Compound, Symmetry, Case, Theory, Remark, Result, expt.
YIn₂AlN₄, P2/m, -, r2SCAN+rVV10, -, shear modulus (Hill average) 106.8 GPa; Young's modulus (Hill average) 266.6 GPa; Poisson's ratio (Hill average) 0.248; longitudinal speed of sound in a polycrystal 6.811 km/s; transverse speed of sound in a polycrystal 3.941 km/s, -
Mg3Y2Sb4, P-43m, -, MACE-MPA-0 (machine-learned potential), -, shear modulus (Hill average) 5.32 GPa; Young's modulus (Hill average) 15.32 GPa; elastic constant C11 65.97 GPa; elastic constant C12 32.13 GPa; elastic constant C44 1.79 GPa; Poisson's ratio (Hill average) 0.441, -
lonsdaleite-type elemental tin, -, -, revPBE, -, shear modulus (Hill average) 20.85 GPa; Young's modulus (Hill average) 51.83 GPa; elastic constant C11 64.16 GPa; elastic constant C12 20.19 GPa; elastic constant C13 15.34 GPa; elastic constant C33 72.45 GPa, "Sn (I41/amd): Young's modulus = 55 GPa (polycrystal, rolled); Sn (tetragonal, I41/amd): shear modulus = 20.4 GPa (polycrystal)"
ScSbO₄, I4̄, -, SevenNet-l3i5 (machine-learned potential), -, shear modulus (Hill average) 10.02 GPa; Young's modulus (Hill average) 25.61 GPa; elastic constant C11 34.59 GPa; elastic constant C12 5.20 GPa; elastic constant C13 15.76 GPa; elastic constant C33 31.84 GPa, -
In₂Ga₈As₅Sb₅, Cm, -, PET-OMat-S (machine-learned potential), -, shear modulus (Hill average) 28.70 GPa; Young's modulus (Hill average) 71.78 GPa, -
NiCu2Al, P2/m, -, PET-OMat-S (machine-learned potential), -, shear modulus (Hill average) 52.87 GPa; Young's modulus (Hill average) 141.9 GPa; Poisson's ratio (Hill average) 0.342; longitudinal speed of sound in a polycrystal 5.471 km/s; transverse speed of sound in a polycrystal 2.684 km/s; elastic Debye temperature 391.6 K, -
Li2TaNbO6, Pmm2, -, MACE-MPA-0 (machine-learned potential), -, shear modulus (Hill average) 53.16 GPa; Young's modulus (Hill average) 135.6 GPa; Poisson's ratio (Hill average) 0.276; longitudinal speed of sound in a polycrystal 5.916 km/s; transverse speed of sound in a polycrystal 3.293 km/s; elastic Debye temperature 464.3 K, -
VCrSi₂, P2₁, -, PET-OMat-S (machine-learned potential), -, shear modulus (Hill average) 96.38 GPa; Young's modulus (Hill average) 244.2 GPa, -
AgZn, P4/mmm, relaxed from Cmmm, MACE-MPA-0 (machine-learned potential), doubtful, shear modulus (Hill average) 19.88 GPa; Young's modulus (Hill average) 55.44 GPa; elastic constant C11 92.99 GPa; elastic constant C12 84.50 GPa; elastic constant C44 47.83 GPa; Poisson's ratio (Hill average) 0.394, -
GaAl₂As₃, P3m1, constrained to the GaAl₂P₃ lattice, PET-MAD-S 1.6 (machine-learned potential), -, shear modulus (Hill average) 41.13 GPa; Young's modulus (Hill average) 109.8 GPa; elastic constant C11 176.6 GPa; elastic constant C12 82.87 GPa; elastic constant C13 72.37 GPa; elastic constant C33 187.1 GPa, -
PbFe2SnO6, R3, -, PET-OMat-S (machine-learned potential), -, shear modulus (Hill average) 52.21 GPa; Young's modulus (Hill average) 138.0 GPa; elastic constant C11 239.1 GPa; elastic constant C12 114.1 GPa; elastic constant C13 74.28 GPa; elastic constant C33 179.3 GPa, -
cubic perovskite CaSnO3, Pm-3m, -, CHGNet 0.3.0 (machine-learned potential), -, shear modulus (Hill average) 70.51 GPa; Young's modulus (Hill average) 187.7 GPa; elastic constant C11 328.2 GPa; elastic constant C12 114.1 GPa; elastic constant C44 53.00 GPa; Poisson's ratio (Hill average) 0.331, "CaSnO3 (Pnma): shear modulus = 88 GPa (powder, ultrasonic interferometry)"
HfSnSi₂O₈, I4̄m2, -, SevenNet-0 (machine-learned potential), -, shear modulus (Hill average) 91.30 GPa; Young's modulus (Hill average) 238.1 GPa; elastic constant C11 359.3 GPa; elastic constant C12 64.86 GPa; elastic constant C13 142.2 GPa; elastic constant C33 438.0 GPa, -
ordered AlAs₀.₅Sb₀.₅, R3m, -, PET-OMAD-S (machine-learned potential), -, shear modulus (Hill average) 31.19 GPa; Young's modulus (Hill average) 79.07 GPa; elastic constant C11 102.5 GPa; elastic constant C12 33.51 GPa; elastic constant C13 31.56 GPa; elastic constant C33 112.1 GPa, -
Ge₆Si₅C, P3m1, -, SevenNet-0 (machine-learned potential), -, shear modulus (Hill average) 31.85 GPa; Young's modulus (Hill average) 83.10 GPa; elastic constant C11 102.2 GPa; elastic constant C12 49.04 GPa; elastic constant C13 49.64 GPa; elastic constant C33 144.3 GPa, -
Te, P4/mmm, -, PET-MAD-S 1.6 (machine-learned potential), -, shear modulus (Hill average) 8.88 GPa; Young's modulus (Hill average) 25.07 GPa; Poisson's ratio (Hill average) 0.412; longitudinal speed of sound in a polycrystal 3.018 km/s; transverse speed of sound in a polycrystal 1.166 km/s; elastic Debye temperature 123.4 K, "Te (P3121): Young's modulus = 41.3 GPa, longitudinal speed of sound = 2610 m/s, Debye temperature = 153 K (low temperature limit); Te (P3221): transverse speed of sound = 1.41 km/s (polycrystal, 98% dense, ultrasonic pulse-echo); Te (hexagonal, P3121): Poisson's ratio = 0.33; Te (trigonal, P3121): shear modulus = 16 GPa"
S (elemental sulfur), Pmma, -, MACE-MPA-0 (machine-learned potential), doubtful: it relaxed to a cell whose proportions differ from the given one's by over 8%, shear modulus (Hill average) 10.51 GPa; Young's modulus (Hill average) 26.88 GPa; Poisson's ratio (Hill average) 0.279; longitudinal speed of sound in a polycrystal 3.836 km/s; transverse speed of sound in a polycrystal 2.124 km/s; elastic Debye temperature 248.2 K, "S (Fddd): Young's modulus = 19.5 GPa; S (amorphous, glassy): Poisson's ratio = 0.379 (273 K); S (orthorhombic, Fddd): shear modulus = 5.3 GPa (single crystal, 298 K, isotropic aggregate value); S (α, orthorhombic, Fddd): Debye temperature = 527 K (298 K)"
TiCoAl₂, P4/mmm, -, PET-OMat-S (machine-learned potential), -, shear modulus (Hill average) 63.62 GPa; Young's modulus (Hill average) 163.9 GPa; elastic constant C11 166.3 GPa; elastic constant C12 116.0 GPa; elastic constant C13 97.62 GPa; elastic constant C33 206.4 GPa, -
GeSn₂N₄, Pm, -, SevenNet-0 (machine-learned potential), -, shear modulus (Hill average) 36.99 GPa; Young's modulus (Hill average) 98.10 GPa; Poisson's ratio (Hill average) 0.326; Vickers hardness (empirical estimate) 5.586 GPa; longitudinal speed of sound in a polycrystal 5.093 km/s; transverse speed of sound in a polycrystal 2.588 km/s, -
SrCaHf2O6, Imm2, -, PBE+U, -, shear modulus (Hill average) 75.89 GPa; Young's modulus (Hill average) 196.1 GPa; Poisson's ratio (Hill average) 0.292; longitudinal speed of sound in a polycrystal 6.029 km/s; transverse speed of sound in a polycrystal 3.269 km/s, -
NiCu7In4, P-3m1, -, PET-OMat-S (machine-learned potential), -, shear modulus (Hill average) 18.75 GPa; Young's modulus (Hill average) 53.13 GPa; elastic constant C11 170.2 GPa; elastic constant C12 89.80 GPa; elastic constant C13 67.08 GPa; elastic constant C33 172.1 GPa, -
B3 magnesium monoxide, -, constrained to the ZnO lattice, MACE-MPA-0 (machine-learned potential), -, shear modulus (Hill average) 51.36 GPa; Young's modulus (Hill average) 131.9 GPa; elastic constant C11 135.8 GPa; elastic constant C12 84.52 GPa; elastic constant C44 81.51 GPa; Poisson's ratio (Hill average) 0.284, "unstrained MgO (Fm-3m): Young's modulus = 300 GPa (298 K); unstrained MgO (cubic, Fm-3m): Poisson's ratio = 0.18; unstrained MgO (periclase (rocksalt), Fm-3m): shear modulus = 130.2 GPa (298 K, adiabatic)"
NiPdSi₂, P2₁, -, PET-OMat-S (machine-learned potential), -, shear modulus (Hill average) 22.69 GPa; Young's modulus (Hill average) 64.95 GPa; Poisson's ratio (Hill average) 0.431; longitudinal speed of sound in a polycrystal 5.151 km/s; transverse speed of sound in a polycrystal 1.793 km/s; elastic Debye temperature 258.0 K, -
CaSc2ZrO6, P21/c, -, MACE-MPA-0 (machine-learned potential), -, shear modulus (Hill average) 62.19 GPa; Young's modulus (Hill average) 156.0 GPa, -